HfW2N3 (space group I4/mmm); r2SCAN meta-GGA; crystal density 14.96 g/cm³; nearest-neighbor distance averaged over all atoms 2.125 angstrom; lattice constant a 3.116 angstrom; lattice parameter c 13.44 angstrom; average distance from the Hf site to its 6 nearest neighbors 2.182 angstrom
Cd2ZnSeTe2 (space group P3m1); Stillinger-Weber (force field); mean atomic volume 29.9 Å³/atom
Ga3Al3P2As4 (space group P3m1); GGA-PBEsol; mean atomic volume 21.9 Å³/atom
8H-ZnS; PBE0@PBE; calculated energy band gap 4.17 eV [expt.: band gap = 3.83 eV (8H)]
SiS2-type BeCl2; PBE+D3(BJ); lowest zone-center optical phonon frequency (negative if imaginary) 71.59 cm^-1
ordered W0.5Mo0.5O3 (space group P4cc), -1.5% biaxial strain in the (100) plane; CHGNet 0.3.0 (machine-learned potential) (remark: without LO-TO splitting); ω_max(Γ) 1031 cm^-1
Ti2CuAl (space group Cmmm), at 2 GPa; MACE-MPA-0 (machine-learned potential); mean atomic volume 15.0 Å³/atom
CSi2 (space group Cm); GGA-PBEsol; crystal density 2.832 g/cm³; nearest-neighbor distance averaged over all atoms 1.860 angstrom; lattice constant a 5.729 angstrom; unit cell dimension b 9.962 angstrom; lattice parameter c 5.897 angstrom; conventional unit cell angle β 108.2 degrees
CaTiO2Te (space group P3m1), +2.25% shear strain between [0001] and [1-100]; GGA-PBE (remark: without LO-TO splitting); ω_max(Γ) 550 cm^-1
TiWRu2 (space group P4/mmm); MACE-MPA-0 (machine-learned potential) (remark: without LO-TO splitting); ω_max(Γ) 271 cm^-1
Ru; GFN1-xTB (tight binding); mean atomic volume 14.1 Å³/atom [expt.: volume = 13.55 Å³/atom (diffraction)]
TiTaO4 (space group Pmn21); GGA-PBE; magnetic moment 0.08 μB per atom
Ti2Ru4AgAl3 (space group P4mm); LAK (remark: doubtful: the k-mesh, or the interpolation on it, may be too coarse); density of states N(E) averaged over approximately EF ± 0.2 eV 0.373 states/eV per atom
λ-Ta2O5, at 10 GPa; GLLB-SC; effective mass of electrons 0.70 m0
HfNbTi2O8 (space group Pmmm), -1% biaxial strain in the (001) plane; r2SCAN meta-GGA; longest O–X distance (X = first-shell neighbor) 2.052 angstrom; strain component in the direction normal to (001) 0.467 %
NbZn2 (space group Fd-3m); r2SCAN meta-GGA; lowest zone-center optical phonon frequency (negative if imaginary) 106.6 cm^-1